First-principles data

r2SCAN gives alpha-AgVO3 (C2/c) a bulk modulus B_0 of 42 GPa.
r2SCAN gives Zr2CuS4 (No. 227) a bulk modulus B_0 of 95 GPa.
r2SCAN gives ordered Mg0.5Zn0.5S (No. 115) a bulk modulus B_0 of 68 GPa.
r2SCAN+rVV10 predicts that GaBe2CuTe4 (No. 31) has a bulk modulus B_0 of 59 GPa.
r2SCAN gives W6Sc2CsSi6N18 (No. 12) a bulk modulus B_0 of 83 GPa.
r2SCAN gives Ga3NiYGe (No. 107) a bulk modulus B_0 of 93 GPa.
PBEsol predicts that Mo13C10 (Imm2) has a bulk modulus B_0 of 345 GPa.
r2SCAN+U predicts that Cu6Ge5O18S (No. 1) has a bulk modulus B_0 of 52 GPa.
r2SCAN+rVV10 predicts that Al2Ge5O13 (No. 2) has a bulk modulus B_0 of 250 GPa.
r2SCAN gives ScHf4O10H (No. 29) a bulk modulus B_0 of 190 GPa.
r2SCAN predicts that AlPtLu (No. 62) has a bulk modulus B_0 of 130 GPa.
r2SCAN predicts that SrTh3Al8 (Pmmn) has a bulk modulus B_0 of 70 GPa.
r2SCAN predicts that Sr11Ta3O18 (P-3) has a bulk modulus B_0 of 97 GPa.
r2SCAN gives Pt2Zr3N2 (No. 166) a bulk modulus B_0 of 188 GPa.
r2SCAN gives ordered Ta0.75Nb0.25O5As (No. 75) a bulk modulus B_0 of 72 GPa.
r2SCAN predicts that TaNbW2 (Fm-3m) has a bulk modulus B_0 of 250 GPa.
r2SCAN predicts that Ni3Pt5P3 (I41md) has a bulk modulus B_0 of 217 GPa.
r2SCAN gives calcite-type indium orthoborate a bulk modulus B_0 of 175 GPa. In experiments on InBO3 (R-3c), the bulk modulus is 158 GPa (synchrotron powder XRD in a diamond anvil cell at room temperature).
r2SCAN+rVV10 gives ordered Mg0.5Hg0.5Te (No. 122) a bulk modulus B_0 of 40 GPa.
LDA predicts that Ra7Ba25O32 (Pm-3m) has a bulk modulus B_0 of 84 GPa.
r2SCAN predicts that Al5Ni2Se2 (No. 166) has a bulk modulus B_0 of 41 GPa.
r2SCAN predicts that Ni2RuRe3O12 (Cmmm) has a bulk modulus B_0 of 208 GPa.
r2SCAN+rVV10 predicts that Ta2SnO6 (No. 15) has a bulk modulus B_0 of 127 GPa.
r2SCAN+rVV10 gives Sn3Al2PbAg2S8 (No. 4) a bulk modulus B_0 of 41 GPa.
r2SCAN gives Mn2La2BaO7 (No. 139) a bulk modulus B_0 of 159 GPa.
r2SCAN gives bismuth trioxide (No. 2) a bulk modulus B_0 of 34 GPa. When Bi2O3 (alpha, monoclinic, P21/c) is measured, the bulk modulus is 85.4 GPa (powder, 300 K, high-pressure synchrotron XRD).
r2SCAN gives cuprite (dicopper oxide) a bulk modulus B_0 of 127 GPa. In experiments on it, the bulk modulus is 105 GPa.
r2SCAN gives Al2BN3 (No. 36) a bulk modulus B_0 of 253 GPa.
r2SCAN+U gives NbCuO3 (No. 2) a bulk modulus B_0 of 140 GPa.
r2SCAN+rVV10 gives KBa2BiI2 (P-3m1) a bulk modulus B_0 of 19 GPa.
r2SCAN+rVV10 predicts that SnGe9 (I-4m2) has a bulk modulus B_0 of 69 GPa.
r2SCAN predicts that InOs4Sc5 (No. 83) has a bulk modulus B_0 of 149 GPa.